| Formula | Symmetry | Case | Theory | Remark | Result | observed |
|---|---|---|---|---|---|---|
| GeSi₁₁C₂ | R3m | - | r²SCAN | - | lattice constant a 3.652 Å; lattice constant c 63.44 Å; density 2.757 g/cm³; mean distance to the nearest neighbour 2.167 Å; shortest distance from Ge to its first shell of neighbours 2.301 Å; longest distance from Ge to its first shell of neighbours 2.374 Å | - |
| brownmillerite Ba₂In₂O₅ | - | biaxially strained by +2% in the (001) plane | r²SCAN | - | lattice constant a 17.04 Å; lattice constant b 6.258 Å; lattice constant c 5.887 Å; density 6.181 g/cm³; mean distance to the nearest neighbour 2.230 Å; shortest distance from In to its first shell of neighbours 2.063 Å | Ba2In2O5 (Ima2): a = 16.754, b = 6.105, c = 5.973 Å (diffraction, on the paper's own axes) |
| Ti₅Al₂ | C2/m | P = 6 GPa | r²SCAN | - | lattice constant a 9.217 Å; lattice constant b 3.819 Å; lattice constant c 6.333 Å; density 4.397 g/cm³; mean distance to the nearest neighbour 2.756 Å | - |
| BaLaO₂Cl | P4mm | - | r²SCAN | - | lattice constant a 4.360 Å; lattice constant c 6.758 Å; density 4.444 g/cm³; mean distance to the nearest neighbour 2.513 Å | - |
| MgCdSSe | R3m | - | r²SCAN | - | lattice constant a 4.167 Å; lattice constant c 20.52 Å; density 4.000 g/cm³; mean distance to the nearest neighbour 2.531 Å | - |
| NaO | P6₃/mmc | P = 4.5 GPa | r²SCAN | - | lattice constant a 3.616 Å; lattice constant c 7.986 Å; density 2.864 g/cm³; mean distance to the nearest neighbour 1.933 Å; shortest distance from O to its first shell of neighbours 1.543 Å; longest distance from O to its first shell of neighbours 1.543 Å | NaO (hexagonal, P-62m) at ambient pressure: density = 2.6 g/cm³ |
| BaSrSeTe | R3m | - | HSE | - | lattice constant a 4.702 Å; lattice constant c 23.15 Å; density 4.850 g/cm³; mean distance to the nearest neighbour 3.272 Å | - |
| Ag3Sb | Pmmn | +0.75% biaxial strain in the (010) plane | r²SCAN | - | lattice constant a 4.921 Å; lattice constant b 5.939 Å; lattice constant c 5.363 Å; density 9.435 g/cm³; mean distance to the nearest neighbour 2.956 Å; shortest distance from Ag to its first shell of neighbours 2.947 Å | Ag3Sb (Pmmn): a = 4.85, b = 5.99, c = 5.24 Å (diffraction, on the paper's own axes); unstrained Ag3Sb (dyscrasite): density = 9.74 g/cm³ (given as specific gravity) |
| VPdS2 | R-3m | - | GGA-PBEsol | - | lattice constant a 3.054 Å; lattice constant c 22.53 Å; density 6.062 g/cm³; mean distance to the nearest neighbour 2.278 Å | - |
| Sn₄SSe₂Te | C2/m | - | r²SCAN | - | lattice constant a 14.29 Å; lattice constant b 4.283 Å; lattice constant c 7.347 Å; density 5.929 g/cm³; mean distance to the nearest neighbour 2.967 Å; β of the conventional cell 99.28 ° | - |
| Li₂BaS₂ | P-3m1 | - | r²SCAN | - | lattice constant a 4.285 Å; lattice constant c 7.126 Å; density 3.156 g/cm³; mean distance to the nearest neighbour 2.570 Å | - |
| Ba₂BiTaO₆ | C2/m | ε_[001] = +2%, uniaxial | r²SCAN | - | lattice constant a 10.50 Å; lattice constant b 5.994 Å; lattice constant c 6.232 Å; density 7.954 g/cm³; mean distance to the nearest neighbour 2.179 Å; shortest distance from O to its first shell of neighbours 1.994 Å | - |
| ZrTaSi | P4/nmm | - | r²SCAN | - | lattice constant a 3.827 Å; lattice constant c 7.430 Å; density 9.164 g/cm³; mean distance to the nearest neighbour 2.744 Å; mean distance from Zr to its 5 nearest neighbours 2.812 Å | - |
| VPd₃ | Pm-3m | - | r²SCAN | not the ground state | lattice constant a 3.877 Å; density 10.55 g/cm³; mean distance to the nearest neighbour 2.741 Å; shortest distance from Pd to its first shell of neighbours 2.741 Å; longest distance from Pd to its first shell of neighbours 2.741 Å | - |
| Ga₂Al₂As₃Sb | R3m | - | r²SCAN | - | lattice constant a 4.094 Å; lattice constant c 40.19 Å; density 4.611 g/cm³; mean distance to the nearest neighbour 2.477 Å | - |
| YAsTe | P4/nmm | - | GGA-PBEsol | - | lattice constant a 4.021 Å; lattice constant c 8.940 Å; density 6.697 g/cm³; mean distance to the nearest neighbour 2.972 Å; shortest distance from As to its first shell of neighbours 2.843 Å; longest distance from As to its first shell of neighbours 3.026 Å | - |
| beta-PtI₂ | - | - | r²SCAN | - | lattice constant a 6.829 Å; lattice constant b 8.953 Å; lattice constant c 7.037 Å; density 7.122 g/cm³; mean distance to the nearest neighbour 2.611 Å; β of the conventional cell 103.3 ° | density = 7.65 g/cm³ |
| AsAt3 | R-3 | at 3 GPa | HSE06+D3 | - | lattice constant a 7.033 Å; lattice constant c 19.41 Å; density 8.448 g/cm³; mean distance to the nearest neighbour 2.831 Å; shortest distance from At to its first shell of neighbours 2.831 Å; longest distance from At to its first shell of neighbours 2.971 Å | - |
| Zr₂Ge | I4/mcm | - | r²SCAN | - | lattice constant a 6.668 Å; lattice constant c 5.408 Å; density 7.047 g/cm³; mean distance to the nearest neighbour 2.807 Å | - |
| hexagonal VSi₂ | - | - | r²SCAN | - | lattice constant a 4.532 Å; lattice constant c 6.321 Å; density 4.746 g/cm³; mean distance to the nearest neighbour 2.472 Å | a = 4.572, c = 6.373 Å (C40), density = 4.63 g/cm³ (C40) |
| Nb₂Ni | I4/mcm | - | r²SCAN | - | lattice constant a 6.205 Å; lattice constant c 4.855 Å; density 8.689 g/cm³; mean distance to the nearest neighbour 2.565 Å | - |
| MoRuIrO₆ | P3m1 | - | r²SCAN | - | lattice constant a 3.481 Å; lattice constant c 8.306 Å; density 9.246 g/cm³; mean distance to the nearest neighbour 2.076 Å; shortest distance from O to its first shell of neighbours 2.036 Å; longest distance from O to its first shell of neighbours 2.462 Å | - |
| In₈As₇Sb | P-4m2 | - | r²SCAN | - | lattice constant a 8.728 Å; lattice constant c 6.158 Å; density 5.538 g/cm³; mean distance to the nearest neighbour 2.656 Å | - |
| SrCaPt₃Zn | R3m | ε_[1-100] = +1.5%, uniaxial | r²SCAN | - | lattice constant a 5.682 Å; lattice constant c 12.51 Å; density 11.20 g/cm³; mean distance to the nearest neighbour 2.783 Å; shortest distance from Sr to its first shell of neighbours 3.091 Å; longest distance from Sr to its first shell of neighbours 3.442 Å | - |